FeC6O4Cl2·3H2O (C2/c): calculated and measured properties

Volume
- calculated, r2SCAN+U+rVV10: 10.48 Å³/atom
- expt.: 11.12 Å³/atom (293 K, diffraction)